Computed values

## hafnium pentatelluride, isolated sheet
GGA-PBE results
electron work function: 4.52 eV

## inverse Heusler Mn2RuSi, neutral manganese vacancy (next to 4 Mn and 4 Ru), 32-atom cell, from the pure elements
GGA-PBE results
remark: doubtful: the cells may be in different spin or electronic states, so their differences needn't come from the stated change
formation energy: 2.34 eV

## Pb2SO, isolated sheet
GGA-PBE results
lattice parameter a: 4.595 Å
average nearest-neighbour interatomic distance: 2.623 Å
out-of-plane distance between the outermost atoms: 2.532 Å
mean bond length at the O site for 4-fold coordination: 2.623 Å
mean bond length at the S site for 4-fold coordination: 2.623 Å

## La2Pd4CdPb in No. 164
PET-MAD-S 1.6 (machine-learned potential) results
bulk elastic modulus: 81 GPa

## galena (PbS) in Fm-3m
GGA-PBE results
calculated widest DOS gap near the Fermi level EF: 0.502 eV
calculated HOMO-LUMO gap: 0.502 eV
experiment: band gap 0.42 eV (300 K)

## Ta2WMoSi8 in No. 35
r²SCAN results
lattice parameter a: 4.594 Å
cell parameter along the b axis: 7.962 Å
c-axis length: 9.159 Å
mass density: 8.589 g/cm^3
average nearest-neighbour interatomic distance: 2.630 Å
shortest nearest-neighbor distance: 2.612 Å

## ordered Cd0.8Hg0.2Te in No. 44, (100) surface, 6.9 Å film
r²SCAN results
calculated smallest direct gap: 1.728 eV
experiment: bulk Cd0.8Hg0.2Te (alloy, F-43m): band gap 1.05 eV (300 K, optical transmission)

## ordered W0.25Mo0.75O3 in No. 8
r²SCAN results
remark: doubtful
me*: 0.87 m_0

## CdCoO2 in R-3m
r²SCAN results
net magnetic moment μ: 0.75 μ_B/atom

## In2GaTe3 in Immm
MACE-MPA-0 (machine-learned potential) results
remark: without LO-TO splitting
ω_max(Γ): 102 1/cm

## Hf2Zr3NbN6 in No. 10, neutral oxygen interstitial, 24-atom cell
RPBE results
near-Fermi-level density of states (DOS, window half-width ≈ 0.4 eV): 0.281 states/eV per atom

## zinc-blende carborundum, (110) surface, 13.9 Å film, hydrogen-capped
DFT-LDA results
calculated smallest direct gap: 1.783 eV
experiment: bulk SiC (3C, F-43m): smallest direct gap 6.0 eV (298 K)

## BAl2As2Sb in No. 44, (100) surface, 5.8 Å film
GGA-PBEsol results
CBM depth below vacuum: 5.11 eV

## lithium metagermanate in No. 36, (100) surface, 9.6 Å film
HSE06@PBE results
valence band maximum below the vacuum level: 7.53 eV

## ordered WS1.5Se0.5 in No. 26
optB88-vdW results
remark: doubtful: it includes the strain energy of another functional's geometry
formation energy: -0.88 eV atom⁻¹

## WAlN2 in No. 156, (11-20) surface, 7.5 Å film
vdW-DF-C09 results
remark: doubtful: it includes the strain energy of another functional's geometry
E_surf: 1.81 J/m2